Calculated properties

With SevenNet-l3i5 (machine-learned potential), we obtain for TiSe in P63/mmc (+2.4% biaxial strain in the (0001) plane) a volume of 17.7 Å³ per atom. Experimentally, unstrained TiSe (P63/mmc) has a volume of 17.06 Å³/atom (diffraction).

Calculations on LiGaAsCl in I212121 (at 1.5 GPa) with PET-MAD-S 1.6 (machine-learned potential) yield a volume of 21.7 Å³ per atom.

With DFT-PBE, we obtain for SnGe2Si2 in R3m (at 4 GPa) a volume of 23.4 Å³ per atom.

Calculations on Pb3S2Te in I4/mmm, tetragonal with PET-OMat-S (machine-learned potential) yield a volume of 30.1 Å³ per atom.

With DFT-PBEsol, we obtain for Ta2WMoP4 in Pmm2, orthorhombic (+0.5% strain applied along the [100] axis) a volume of 14.9 Å³ per atom.

Calculations on rock-salt niobium(III) nitride with DFT-r2SCAN yield a volume of 10.7 Å³ per atom. Measurements on it find a volume of 10.47 Å³/atom (diffraction).

Calculations on ZrTiO4 in P-4m2 (at 5 GPa) with PET-OMAD-S+D3(BJ) (machine-learned potential) yield a volume of 9.9 Å³ per atom.

With GFN1-xTB (tight binding), we obtain for Ge3Si2 in R3m, rhombohedral a volume of 23.3 Å³ per atom.

Calculations on cubic strontium zirconium oxide in Pm-3m, cubic with PET-MAD-S 1.6 (machine-learned potential) yield a volume of 14.2 Å³ per atom. Measurements on SrZrO3 (Pnma) find a volume of 13.79 Å³/atom (diffraction).

Calculations on pyrochlore Y2Mn2O7 (-1% (110) biaxial strain) with SevenNet-0 (machine-learned potential) yield a volume of 11.4 Å³ per atom. In experiments on unstrained Y2Mn2O7 (Fd-3m), the volume is 11.06 Å³/atom (298 K, diffraction).

Calculations on Sb3Ga3N4As2 in P3m1, trigonal with DFT (LDA) yield a volume of 18.2 Å³ per atom.

Calculations on baddeleyite-type TiO2 in P21/c (at 10 GPa) with PET-MAD-S 1.6 (machine-learned potential) yield a volume of 9.2 Å³ per atom. As measured, TiO2 (P21/c) at ambient pressure has a volume of 8.68 Å³/atom (diffraction).

Calculations on WMo7N8 in P-6m2 with DFT-PBE yield a volume of 10.1 Å³ per atom.

With DFT-r2SCAN, we obtain for Co4GeSi3 in P21 (+1.2% uniaxial strain along [010]) a volume of 11.8 Å³ per atom.

With DFT-PBEsol, we obtain for rutile nickel difluoride in P42/mnm, tetragonal (+1.6% (001) biaxial strain) a volume of 11.1 Å³ per atom. Experiment gives unstrained NiF2 (P42/mnm) a volume of 11.11 Å³/atom (diffraction).

With SevenNet-l3i5+D3(BJ) (machine-learned potential), we obtain for H4CaMgO4 in C2/m a volume of 9.3 Å³ per atom.

With MACE-MPA-0 (machine-learned potential), we obtain for Ga2NP in R3m, rhombohedral (-1.6% strain applied along the [0001] axis) a volume of 16.1 Å³ per atom.

Calculations on ZrSnSe4 in P-3m1, trigonal with DFT (LDA) yield a volume of 24.1 Å³ per atom.

Calculations on SnSi3 in R3m, rhombohedral with DFT-PBE yield a volume of 24.0 Å³ per atom.

With PET-OMAD-S (machine-learned potential), we obtain for In2SbBi in P21/m a volume of 28.3 Å³ per atom.

Calculations on MoCrNi2 in P4/mmm, tetragonal with DFT-PBE (remark: doubtful) yield a volume of 12.2 Å³ per atom.

Calculations on NiAs-type IrSn in P63/mmc, hexagonal with DFT-r2SCAN yield a volume of 19.5 Å³ per atom. As measured, it has a volume of 19.05 Å³/atom (diffraction).

Calculations on Ti2WNiSi4 in Pm, monoclinic (-1% (100) biaxial strain) with MACE-MPA-0 (machine-learned potential) yield a volume of 13.7 Å³ per atom.

With DFT-PBEsol, we obtain for ScAl3O6 in P-3m1, trigonal a volume of 9.7 Å³ per atom.

Calculations on BaMn2Sb2 in I4/mmm, tetragonal with MACE-MPA-0 (machine-learned potential) (remark: not the ground state) yield a volume of 26.2 Å³ per atom.

With DFT-PBEsol, we obtain for Sc6GaTe2 in P-62m, hexagonal a volume of 21.7 Å³ per atom.

With SevenNet-l3i5 (machine-learned potential), we obtain for InAlO3 in R3c, rhombohedral (+1.5% (0001) biaxial strain) a volume of 10.8 Å³ per atom.

Calculations on GeBi2S2Te2 in I-4m2, tetragonal with DFT-PBEsol yield a volume of 29.0 Å³ per atom.

Calculations on Ni4GeSi in P-6m2, hexagonal with PW91 yield a volume of 11.5 Å³ per atom.

With PET-OMat-S (machine-learned potential), we obtain for Zr2TaCo3 in Cm, monoclinic a volume of 15.9 Å³ per atom.

Calculations on CuPt-ordered InGaSb2 with DFT-PBEsol yield a volume of 31.6 Å³ per atom.

With PET-OMat-S (machine-learned potential), we obtain for Hf2ZrMoN4 in P2/m, monoclinic a volume of 11.4 Å³ per atom.